compound & space group & case & measured & theory & result \\
\hline
LiMgCuGa & P6$_3$mc & - & - & r2SCAN & bulk elastic modulus 57 GPa \\
FeZn$_3$ & R$\bar{3}$m & - & - & r2SCAN & total magnetic moment per atom 0.12 Bohr magnetons per atom \\
ordered CdTe$_{0.25}$Se$_{0.25}$S$_{0.5}$ & I$\bar{4}$2m & - & - & PBEsol, with the gap widened to HSE06's & electronic dielectric constant with a scissor shift to the HSE06 band gap 6.2; static dielectric constant ε$_0$ with a scissor correction to the HSE06 gap 9.9 \\
Zr2InN & P63/mmc & - & - & r2SCAN & shear modulus 86 GPa; Young modulus 215 GPa \\
ordered CsW$_3$Br$_{1.5}$Cl$_{5.5}$ & R3 & - & - & HSE06 & calculated VBM–CBM gap 4.28 eV \\
LiThSb$_2$ & P4/nmm & - & - & r2SCAN & spin polarization of the current (negative for minority spin) 0.00 %; minimum plasma energy ħω_p over all directions 1.60 eV; highest plasma energy ħω_p calculated with r2SCAN 3.95 eV; ρ × λ 30.1 10⁻¹⁶ Ω m²; ρλ figure of merit along the optimum axis 22.2 10⁻¹⁶ Ω m²; resistivity–mean free path product along the least favorable axis 102.0 10⁻¹⁶ Ω m² \\
Bi$_3$Rh$_3$O$_{11}$ & P$\bar{3}$m1 & - & - & r2SCAN & calculated VBM–CBM gap 0.00 eV \\
SnMo$_4$Tc$_2$Se$_8$ & P$\bar{1}$ & - & - & r2SCAN & high-frequency relative permittivity 18.23 \\
Hf$_5$Si$_3$B & P6$_3$/mcm & - & - & r2SCAN, with independent particles & thin-film extinction coefficient (k) at λ = 365 nm 2.61; refractive index n of the film at 365 nm 2.89 \\
(11$\bar{2}$0)-oriented SrHg$_4$Cd surface & P$\bar{6}$ & - & - & r2SCAN & specific surface energy 0.44 J m-2 \\
CsNaV2O6 & C2/c & (130) surface & - & r2SCAN & specific surface energy 0.28 J m-2 \\
In3TaSe4 & I-43m & - & - & DD-r2SCANH with spin-orbit coupling & calculated VBM–CBM gap 2.32 eV \\
ScIn$_2$S$_4$ & Imma & spin-orbit: if heavy & - & r2SCAN with the coupling to phonons & Sommerfeld coefficient γ (r2SCAN, SOC-corrected where applicable) 14.11 mJ/(mol K²) \\
ScTi$_4$N$_6$ & Cmcm & - & - & r2SCAN & ρ 4.80 g/cm^3; E$_{compound}$ − E$_{competing}$ phases 4 meV per atom; cohesive energy 6.51 eV/atom; DOS(E$_F$) 0.15 per eV per atom \\
CsBa$_5$Ta$_3$Nb$_3$O$_{18}$ & Pmm2 & - & - & r2SCAN & difference in %R between polarizations (λ = 633 nm) 5 points; red-green coordinate a* minus yellow-blue coordinate b* 46 \\
alpha-bismuth ferrite & - & double counting: following, bands: pbesol, kelvin: 600, wavelength: 633 & - & PBEsol+DMFT at 600 K with no U on the anions & paramagnetic band gap in the DMFT optical calculation 1.7 eV; DMFT-calculated reflectivity R at λ = 633 nm 21 %; DMFT absorption coefficient at 633 nm 0.5 per μm; optical absorption edge of the insulator at α = 5 μm⁻¹ from dynamical mean-field theory 2.7 eV; DMFT solar absorptance of an insulating film 200 nm thick 19 % \\
Co3RhO6 & R3 & - & - & r2SCAN & ΔH$_f$ -1.20 eV/atom \\
CuAu-ordered Ga$_{0.5}$Al$_{0.5}$As & - & - & - & r2SCANh & ΔH$_f$ -0.56 eV/atom \\
Cs$_4$KNiO$_4$ & P2$_1$/c & - & - & r2SCAN+U & ΔH$_f$ -1.21 eV/atom \\
CaB2O4 & P21 & - & CaB2O4 (Pccn): volume 10.35 Å³/atom (diffraction) & r2SCAN & volume per atom 9.0 A^3/atom \\
orthorhombic lanthanum lutetium oxide & - & - & - & HSE06 & ΔH$_f$ -3.60 eV/atom \\
Mg$_4$SbBr$_5$ & I4$_1$/amd & - & - & r2SCAN+rVV10 & bulk elastic modulus 34 GPa \\
NbRhGe & F$\bar{4}$3m & - & - & r2SCAN+rVV10, at 300 K with vibrations & mean atomic volume at T = 300 K (r²SCAN, lattice vibrations included) 17.44 A^3/atom \\
NiMo(BO$_3$)$_2$ & R$\bar{3}$ & - & - & r2SCAN+U & volume per atom 9.3 A^3/atom \\